DFT results

## InGaB2N4 (space group P-42m)
HSE06 results
computed electronic band gap: 3.1 eV

## trigonal LaTiSO6 (space group #149)
MACE-MPA-0 (machine-learned potential) results
Hill-averaged shear modulus GH: 56.99 GPa
Hill-averaged Young's modulus: 151.8 GPa
C11: 230.3 GPa
C12: 106.8 GPa
C13: 104.1 GPa
C33: 262.3 GPa

## cubic InB3P4 (space group #215), using the GaB3P4 cell parameters
PBE results
remark: doubtful
longitudinal sound velocity vl (polycrystalline): 8.065 km/s
polycrystalline transverse sound velocity: 4.405 km/s
elastic Debye temperature θD: 609.7 K

## rock-salt ZnO, shear strain of +3% between the [110] and [001] directions
PBE+D3(BJ) results
computed electronic band gap: 0.8 eV
measured: unstrained ZnO (P63mc): band gap = 3.4 eV

## monoclinic SnMgSiGeN4 (space group #8)
HSE06@PBE results
computed electronic band gap: 1.7 eV

## YSc2N3 (space group P21/m)
PBE results
E_form: -1.9 eV/atom

## trigonal Hf4S7Se (space group #156)
MACE-MPA-0+D3(BJ) (machine-learned potential) results
C44: 8.87 GPa
Poisson's ratio (Voigt–Reuss–Hill average): 0.251

## CaGe2 (space group P-3m1)
MACE-MPA-0 (machine-learned potential) results
E_form: -0.5 eV/atom

## HgCd2STe2 (space group P3m1)
Stillinger-Weber (force field) results
C44: 19.68 GPa
Poisson's ratio (Voigt–Reuss–Hill average): 0.303
longitudinal sound velocity vl (polycrystalline): 3.428 km/s
polycrystalline transverse sound velocity: 1.823 km/s
elastic Debye temperature θD: 193.9 K

## monoclinic InGa2AlSe6 (space group #8)
SevenNet-0 (machine-learned potential) results
remark: doubtful: it relaxed to a cell whose proportions differ from the given one's by over 8%
Hill-averaged shear modulus GH: 8.76 GPa
Hill-averaged Young's modulus: 21.44 GPa
Poisson's ratio (Voigt–Reuss–Hill average): 0.224
longitudinal sound velocity vl (polycrystalline): 2.326 km/s
polycrystalline transverse sound velocity: 1.388 km/s
elastic Debye temperature θD: 151.4 K

## orthorhombic Ba2ZrTiO6 (space group #25)
WC results
conduction-band effective mass: 0.70 m_e

## monoclinic HfTi2 (space group #12), -1.2% strain applied along the [001] axis
r2SCAN results
volume per atom: 19 Å³ per atom

## ST12 C
HSE06@PBE results
computed electronic band gap: 6.2 eV
measured: C (diamond, Fd-3m): band gap = 5.4 eV (0 K)

## HfSnS2Se2, sheet, +1% uniaxial strain in its plane, at right angles to a shortest lattice vector
HSE06 results
computed smallest valence-to-conduction band gap at the same k-point: 1.230 eV

## La2O3 (space group P6/mmm)
r2SCAN+rVV10 results
computed electronic band gap: 1.9 eV
measured: La2O3 (P-3m1): band gap = 5.4 eV (single crystal, optical absorption edge)

## MgZnSiO4 (space group I212121), +1.5% shear strain between [010] and [100]
SevenNet-l3i5 (machine-learned potential) results
strain energy Es: 0.526 meV atom⁻¹
shearing stress (τ): 0.955 GPa

## tetragonal Pd6AlBi (space group #123)
PBEsol results
unit-cell parameter a: 3.966 Å
unit cell dimension c: 7.885 Å
volumetric mass density: 11.71 g/cm^3
⟨dNN⟩: 2.731 Å
minimum first-shell distance around Bi: 2.805 Å
d_max from Bi to its first coordination shell: 2.889 Å

## rhombohedral NaLiTa2O6 (space group #146), -1.5% strain applied along the [11-20] axis
PBEsol results
computed electronic band gap: 3.3 eV

## tetragonal Eu2MnZn4 (space group #129)
PBE+U results
E_form: -0.1 eV/atom

## orthorhombic B2NP (space group #25), at a pressure of 1 GPa
rev-vdW-DF2 results
unit-cell parameter a: 2.828 Å
length of lattice vector b: 6.797 Å
unit cell dimension c: 5.046 Å
volumetric mass density: 2.281 g/cm^3
⟨dNN⟩: 1.562 Å
minimum first-shell distance around B: 1.457 Å

## ZrSn3Se8 (space group P-3m1), -0.75% biaxial strain in the (0001) plane
rVV10 results
remark: doubtful: the gap is so narrow that the bands may be inverted
hole effective mass mh* harmonically averaged over directions: 0.508 m_e

## orthorhombic CoNi3Si8 (space group #47), -1% biaxial strain parallel to (001)
PBE results
remark: doubtful
DOS within ~0.4 eV of EF: 0.207 states/eV per atom

## In3Al2P5 (space group I-4m2)
r2SCAN+D4 results
conduction-band effective mass: 0.26 m_e

## monoclinic LaAsTe3 (space group #11), +1.5% strain applied along the [100] axis
PBE results
strain energy Es: 1.809 meV atom⁻¹
axial stress under uniaxial loading (tensile positive): 1.238 GPa

## rock-salt ScN (space group Fm-3m), +3% uniaxial strain along [001]
MACE-MPA-0+D3(BJ) (machine-learned potential) results
volume per atom: 11 Å³ per atom
measured: unstrained ScN (Fm-3m): volume = 10.94 Å³/atom (diffraction)

## tetragonal PbTi2HfO6 (space group #123)
PBE results
E_form: -2.4 eV/atom

## orthorhombic Ta2Nb2VC5 (space group #44)
PET-OMat-S (machine-learned potential) results
Hill-averaged shear modulus GH: 173.0 GPa
Hill-averaged Young's modulus: 433.1 GPa

## tetragonal Na2TaNbO6 (space group #83)
PBE results
volume per atom: 12 Å³ per atom

## tetragonal NaLaTi2O6 (space group #123)
MACE-MPA-0 (machine-learned potential) results
volume per atom: 12 Å³ per atom

## orthorhombic MoW3S8 (space group #44)
PBE+D3(BJ) results
hole effective mass mh* harmonically averaged over directions: 0.661 m_e

## clinopyroxene MgGeO3 (space group C2/c)
LDA results
hole effective mass mh* harmonically averaged over directions: 1.918 m_e

## tetragonal SnMgS2 (space group #107)
MACE-MPA-0+D3(BJ) (machine-learned potential) results
bulk modulus B: 59 GPa